DFT results

Within r2SCAN+rVV10, K2Zn3SnP4 (space group C222) is found to have a cell volume per atom of 22.7 Å^3/atom.
Hf4ZrC4 (space group I4/m) was studied in DFT-r2SCAN, where its cell volume per atom equals 14.0 Å^3/atom.
Within DFT-r2SCAN, Ca3Au2Bi2 (space group Cmmm) is found to have a cell volume per atom of 26.9 Å^3/atom.
Within r2SCAN+rVV10, ZrNi4Zn (space group F-43m, cubic) is found to have a cell volume per atom of 12.5 Å^3/atom.
Within HSE06+D3, CuC2NH5I (space group P-1, triclinic) is found to have a cell volume per atom of 11.2 Å^3/atom.
La3OsSi2 (space group Pnma) was studied in DFT-r2SCAN, where its cell volume per atom equals 26.0 Å^3/atom.
Within DFT-r2SCAN, Ni4AlGe3 (space group Cm, monoclinic) is found to have a cell volume per atom of 13.1 Å^3/atom.
PdMoO4 (space group P-1, triclinic) was studied in r2SCAN+U, where its cell volume per atom equals 12.6 Å^3/atom.
Sb4As3 (space group R-3m, rhombohedral) was studied in r2SCAN+D4, where its cell volume per atom equals 26.8 Å^3/atom.
Within DFT-HSE06, Cu2Al2TeSe3 (space group C2) is found to have a cell volume per atom of 23.3 Å^3/atom.
La2RuAu (space group Amm2) was studied in DFT-r2SCAN, where its cell volume per atom equals 25.7 Å^3/atom.
Bi2CuFeO6 (space group R3, rhombohedral) was studied in r2SCAN+U, where its cell volume per atom equals 12.1 Å^3/atom.
Within DFT-HSE06, AuAlS2 (space group R-3m, rhombohedral) is found to have a cell volume per atom of 19.4 Å^3/atom.
KAu3Ga4 (space group P4/mmm, tetragonal) was studied in r2SCAN+rVV10, where its cell volume per atom equals 20.8 Å^3/atom.
Na5Tm4Si4O16F (space group I-4, tetragonal) was studied in r2SCAN+rVV10, where its cell volume per atom equals 11.5 Å^3/atom.
Within DFT-r2SCAN, NdCoSi (space group P4/nmm) is found to have a cell volume per atom of 19.0 Å^3/atom.
Within rev-vdW-DF2, Cs2Rb2O (space group Pbam) is found to have a cell volume per atom of 55.9 Å^3/atom.
Mg3ScO4 (space group Cmmm, orthorhombic) was studied in DFT-r2SCAN, where its cell volume per atom equals 9.9 Å^3/atom.
Within DFT-r2SCAN, Zr2TaGe2 (space group P4/mbm, tetragonal) is found to have a cell volume per atom of 18.4 Å^3/atom.
Within DFT-r2SCAN, Y4InSe3 (space group I4/mmm, tetragonal) is found to have a cell volume per atom of 25.6 Å^3/atom.
Ba3In2P4 (space group C2/c) was studied in DFT-HSE06, where its cell volume per atom equals 30.2 Å^3/atom.
Within r2SCAN+rVV10, Sn2Te5 (space group C2/m, monoclinic) is found to have a cell volume per atom of 35.0 Å^3/atom.
LaHf2F11 (space group Ibam, orthorhombic) was studied in r2SCAN+rVV10, where its cell volume per atom equals 15.4 Å^3/atom.
Y4Zn3In (space group R-3m) was studied in DFT-r2SCAN, where its cell volume per atom equals 23.7 Å^3/atom.
Within DFT-r2SCAN, Tb2MnC4 (space group Ibam) is found to have a cell volume per atom of 13.5 Å^3/atom.
Within r2SCAN+U, Mg3VO4 (space group Pm-3m, cubic) is found to have a cell volume per atom of 9.6 Å^3/atom.
Within DFT-r2SCAN, TiNb3N4 (space group Pm-3m, cubic) is found to have a cell volume per atom of 10.5 Å^3/atom.
Er5As4Se (space group Immm, orthorhombic) was studied in DFT-r2SCAN, where its cell volume per atom equals 23.6 Å^3/atom.
Within DFT-r2SCAN, FeZn7 (space group Fm-3m, cubic) is found to have a cell volume per atom of 13.6 Å^3/atom.
Sr3Cd11 (space group Immm) was studied in DFT-r2SCAN, where its cell volume per atom equals 26.0 Å^3/atom.
Na2Y2O(BO3)2 (space group P2_1/c, monoclinic) was studied in DFT-r2SCAN, where its cell volume per atom equals 11.4 Å^3/atom. In experiments on Na2Y2O(BO3)2 (P21/c), the volume is 11.49 Å³/atom (diffraction).
Within rev-vdW-DF2, LuNbN2 (space group P6_3/mmc, hexagonal) is found to have a cell volume per atom of 11.6 Å^3/atom.